8H-zinc sulfide (-0.8% biaxial strain in the (11-20) plane) was studied in GGA-PBEsol (remark: without LO-TO splitting), where its highest phonon wavenumber at q = 0 (without LO–TO splitting) equals 343 cm-1. In experiments on unstrained ZnS (F-43m), the highest zone-centre phonon is 277 cm⁻¹ (Raman scattering at room temperature).
zinc-blende AlAs (F-43m) (+1.5% biaxial strain in the (110) plane, other dimensions held) was studied in GW (G₀W₀@HSE06), where its theoretical band-gap energy equals 2.3 eV. Experiment gives unstrained AlAs (cubic, F-43m) a band gap of 2.16 eV (indirect).
Nb3Mo5 (P-4m2) was studied in GGA-PBEsol, where its second-order elastic constant C33 equals 432.2 GPa, its second-order elastic constant C44 equals 76.51 GPa, its ν (Hill average) equals 0.323, its polycrystalline longitudinal elastic wave velocity v_l equals 6.177 km/s, its isotropic aggregate V_S equals 3.160 km/s and its Θ_D (elastic) equals 418.1 K.
Within r²SCAN+rVV10, AlBN2 (Cm) is found to have a mean atomic volume of 9 Å3/atom.
InAl3Ga3P4Sb3 (Cm) (+3% biaxial strain in the (001) plane) was studied in DSH, where its theoretical smallest valence-to-conduction band gap at the same k-point equals 1.054 eV.
Within rev-vdW-DF2, rutile vanadium dioxide (#136) (+1.5% biaxial strain in the (110) plane, other dimensions held) is found to have a magnetization M of 0.3 μ_B/atom.
Within HSE, Ca2IrH5 (#107) is found to have a theoretical band-gap energy of 1.6 eV.
BaSr2Mn2O8 (#160) was studied in r²SCAN+rVV10 (remark: doubtful: the cell and its end members may not have kept one structure), where its alloy formation enthalpy from the R-3m parent compounds Ba3Mn2O8 and Sr3Mn2O8 equals 18.06 meV per atom.
Within GGA-PBEsol, Ba2OBrI (#12) (on the lattice of Sr2OBrI) is found to have a softest optical mode frequency at q = 0 (negative if unstable) of 21.87 cm-1, a mean clamped-ion dielectric constant of 3.803 and an isotropically averaged refractive index n(λ → ∞) of 1.950.
BaAu2AgZn2 (#12) was studied in r²SCAN, where its density of states within about 0.4 eV of the Fermi energy equals 0.350 states/eV per atom and its maximum phonon frequency at Γ (simulation cell) equals 169.3 cm-1.
RhAg2CuAl4 (P3m1) was studied in r²SCAN, where its density of states within about 0.2 eV of the Fermi energy equals 0.232 states/eV per atom.
Within M08-HX, Ga3Al5N8 (#156) is found to have a theoretical smallest valence-to-conduction band gap at the same k-point of 7.290 eV.
Hg3SeTe2 (#119) (-1.5% uniaxial strain along [100]) was studied in GGA-PBEsol, where its E(ε) − E(0) equals 0.872 meV per atom and its longitudinal stress in uniaxial tension (+) or compression (−) equals -0.593 GPa.
Within DD-r²SCANH, Cs2Na3H5 (C2/m) is found to have a theoretical smallest valence-to-conduction band gap at the same k-point of 5.383 eV.
Within r²SCAN, MgTi5 (#187) (at 10 GPa) is found to have a density of states within about 0.2 eV of the Fermi energy of 0.816 states/eV per atom.
Within MACE-MPA-0 (machine-learned potential), manganese disilicide (#180) is found to have a bulk modulus B_0 of 300 GPa.
D022 TaNi3 (+2.4% biaxial strain in the (100) plane) was studied in GGA-PBEsol (remark: without LO-TO splitting), where its highest phonon wavenumber at q = 0 (without LO–TO splitting) equals 253 cm-1.
MnMoN2 (#194) was studied in HSE (remark: not the ground state), where its heat of formation equals -0.5 eV atom⁻¹.
TaPtGa (F-43m) was studied in GGA-PBEsol, where its bulk modulus B_0 equals 194 GPa.
K2LiSb (#160) was studied in PET-OMat-S (machine-learned potential), where its heat of formation equals -0.4 eV atom⁻¹.
ZnSnSeO6 (#149) was studied in GGA-PBEsol, where its theoretical smallest valence-to-conduction band gap at the same k-point equals 0.978 eV.
Within PET-OMat-S (machine-learned potential), CaRu2P2 (#139) (on the lattice of YbRu2P2) (remark: without LO-TO splitting) is found to have a highest phonon wavenumber at q = 0 (without LO–TO splitting) of 420 cm-1.
Within r²SCAN, LaIr2P2 (#139) (at 6 GPa) is found to have a softest optical mode frequency at q = 0 (negative if unstable) of 83.42 cm-1.
Mn2SnSi (#65) was studied in GGA-PBEsol, where its density of states within about 0.4 eV of the Fermi energy equals 0.968 states/eV per atom, its spin polarisation in the vicinity of the Fermi level equals -33.14 %, its maximum phonon frequency at Γ (simulation cell) equals 335.5 cm-1 and its max. atomic spin moment m_s equals 1.094 μB.